Simulation summary

When a (101)-oriented surface of Ir₃Hf₂Mg [P4/mmm] (15.0 Å thick film) is calculated with MS0, the calculated bandgap is 0.00 eV. When a (112̄0)-oriented surface of PbTe [P6₃/mmc] (13.5 Å thick film) is calculated with HISS, the calculated bandgap is 1.05 eV. When bulk PbTe (NaCl type, Fm-3m) is measured, the band gap is 0.29 eV (at L). We ran rMGGAC on AsSe [Fm-3m] and found that its calculated bandgap is 0.00 eV. In experiments on AsSe (amorphous), the optical gap is 2.0 eV (approximate). When a (001)-oriented surface of Ni₂Co [Immm] (7.3 Å thick film) is calculated with PBEsol, the calculated bandgap is 0.00 eV. We ran HSE06 on a (100)-oriented surface of Tl₂Na₃Br₅ [C2/m] (18.9 Å thick film) and found that its calculated bandgap is 4.23 eV. When GaGe3C3N [Pm] is calculated with HSE06, the calculated bandgap is 2.90 eV. We ran HISS on a (101̄0)-oriented surface of CuAgF₆ [R3̄] (4.5 Å thick film) and found that its calculated bandgap is 3.02 eV. When the (100) surface of Mg2CdZn2Se5 [Imm2] (8.2 Å film) is calculated with r2SCAN, the calculated bandgap is 2.61 eV. When the (100) surface of LaAu2Ag2 [I4/mmm] (6.0 Å film) is calculated with HSE06, the calculated bandgap is 0.00 eV. We ran r²SCAN+SOC on a (110)-oriented surface of PdMg₅ [P4/mmm] (9.1 Å thick film) and found that its calculated bandgap is 0.00 eV. When a sheet of Ni2SnTe2 [P63/mmc] (2 layers) is calculated with rev-vdW-DF2, the calculated bandgap is 0.00 eV. When CuAuF₆ [C2] is calculated with PBEsol+DMFT, the calculated bandgap is 0.00 eV. When Mo₂WNb₂S₁₀ [Cm] is calculated with vdW-DF2, the calculated bandgap is 0.00 eV. When CrLaF₆ [Fm3̄m] is calculated with HSE06, the calculated bandgap is 5.79 eV. When CO₂ [C2] is calculated with mBJ, the calculated bandgap is 9.68 eV. When Zr3Ta2AlC2 [P3m1] is calculated with PBEsol, the calculated bandgap is 0.00 eV. When CrLaCl₃F₃ [Fmm2] is calculated with HSE06, the calculated bandgap is 3.68 eV. We ran HSE06 on the (100) surface of Hf2RuSi2 [P4/mbm] (12.5 Å film) and found that its calculated bandgap is 0.00 eV. When TiNbAl2 [P4/mmm] is calculated with BEEF-vdW, the calculated bandgap is 0.00 eV. When Al₄PtNiCo₄Ir₂Ti₄ [I4̄2m] is calculated with PBEsol, the calculated bandgap is 0.00 eV. When a (110)-oriented film of YCaS₂ (~11 Å slab cut parallel to {100} of the cubic parent structure, with Ba occupying the outermost Ca sites) is calculated with r2SCAN, the calculated bandgap is 0.00 eV. We ran N12 on SnVHfS₆ [Cm] (remark: doubtful: the gap is so narrow that the bands may be crossed or inverted) and found that its calculated bandgap is 0.06 eV. We ran HSEsol+SOC on a (010)-oriented surface of NiVGe [P2₁/m] (8.1 Å thick film) and found that its calculated bandgap is 0.00 eV. We ran HSE06 on BiSO₃F [P2₁/m] and found that its calculated bandgap is 4.38 eV. When a (112̄0)-oriented surface of LiO [P6̄m2] (6.2 Å thick film) is calculated with HSE12, the calculated bandgap is 4.21 eV. Experiment gives bulk LiO (P63/mmc) an optical gap of 3.0 eV (powder, 295 K, UV/Vis diffuse reflectance). We ran r2SCAN on a (110)-oriented film of FeSrN₂ (about 9 Å thick, orientation given in the ordered crystal's axes, with phosphorus in place of the outermost nitrogen) and found that its calculated bandgap is 0.00 eV. We ran HISS on a (001)-oriented surface of VLaO₄ [I4₁/a] (11.9 Å thick film) and found that its calculated bandgap is 5.35 eV. In experiments on bulk VLaO4 (monoclinic monazite, P21/c), the band gap is 3.4 eV (powder, 300 K, diffuse reflectance). We ran rVV10 on a 2D sheet of SiTe [R3̄m] (3 layers thick) and found that its calculated bandgap is 0.00 eV. In experiments on bulk SiTe (amorphous), the optical gap is 1.24 eV (mobility edge to mobility edge transition, pump-probe reflectivity). We ran HSE06 on a (100)-oriented surface of AlAu₈ [C2/m] (17.6 Å thick film) and found that its calculated bandgap is 0.00 eV. When BiAcCs₂Te₄ [P2/m] is calculated with PBEsol, the calculated bandgap is 1.37 eV. We ran HISS on CdGeTeO₆ [P312] and found that its calculated bandgap is 4.78 eV. We ran vdW-DF3-opt2 on a (010)-oriented surface of MoWGe₄ [Cmmm] (16.4 Å thick film) and found that its calculated bandgap is 0.00 eV.